{"compound": "F3 Y1", "space_group": "No. 221", "system": "optimized from Pm-3m input geometry", "experiment": "F3 Y1 (Pnma): volume = 11.95 Å³/atom (diffraction)", "method": "DFT-PBEsol", "volume [Å³ per atom]": 20.3}
{"compound": "Hf2 Nb1 O8 Zr1", "space_group": "No. 115", "method": "DFT-r2SCAN", "volume [Å³ per atom]": 10.9}
{"compound": "Al2 Cd1 O6 Sn1", "space_group": "No. 164", "system": "(0001) biaxial strain, ε = -0.75%", "method": "DFT (LDA)", "volume [Å³ per atom]": 11.1}
{"compound": "Na2BaNI", "space_group": "P4/mmm", "method": "PET-OMat-S (machine-learned potential)", "volume [Å³ per atom]": 27.3}